B2 RuGa (Pm-3m): theory against experiment

Lattice constant a: lab: 3.01 Å (diffraction) | calculated: DFT (PBEsol) 2.99 Å; RPBE 3.048 Å; DFT-LDA 2.966 Å; HSE06 hybrid DFT 2.992 Å; DFT (PBE) 3.029 Å; r2SCANh 2.99 Å; vdW-DF-cx 2.997 Å; revTPSS 2.99 Å; r2SCAN meta-GGA 3 Å; PBE0 2.994 Å; AM05 2.986 Å; rVV10 3.052 Å; revPBE+D3 2.984 Å; optB86b-vdW 3.01 Å
Formation energy: lab: -70.8 kJ/mol, or -0.367 eV per atom (formation enthalpy, give or take 0.024, by direct synthesis calorimetry) | calculated: PET-OMAD-S (machine-learned potential) -0.306 eV/atom; DFT (PBE) -0.269 eV/atom; r2SCAN meta-GGA -0.325 eV/atom; DFT-LDA -0.304 eV/atom; PBE0 -0.46 eV/atom; vdW-DF-cx -0.281 eV/atom; DFT (PBEsol) -0.305 eV/atom; HSE06+D3 -0.52 eV/atom; HSE06 hybrid DFT -0.439 eV/atom; AM05 -0.319 eV/atom; RPA, on the r2SCAN structure -0.33 eV/atom; r2SCAN+D4 -0.349 eV/atom; PBE+D3 -0.326 eV/atom; rev-vdW-DF2 -0.243 eV/atom
Volume: lab: 13.64 Å³/atom (diffraction) | calculated: TM 13.45 Å³/atom; PBE0 13.41 Å³/atom; B3LYP 14.02 Å³/atom; PET-OMATPES (a learned potential that was trained on r2SCAN), at its own relaxed structure and not DFT's 13.51 Å³/atom; vdW-DF3-opt2 13.64 Å³/atom; LAK 14.07 Å³/atom; DFT (PBEsol) 13.37 Å³/atom; r2SCAN meta-GGA 13.49 Å³/atom; PET-MAD-S 1.6 (machine-learned potential) 13.48 Å³/atom; revPBE 14.08 Å³/atom; DFT-LDA 13.08 Å³/atom; HSE06 hybrid DFT 13.41 Å³/atom; DFT (PBE) 13.89 Å³/atom; PET-OMAD-S (machine-learned potential) 13.34 Å³/atom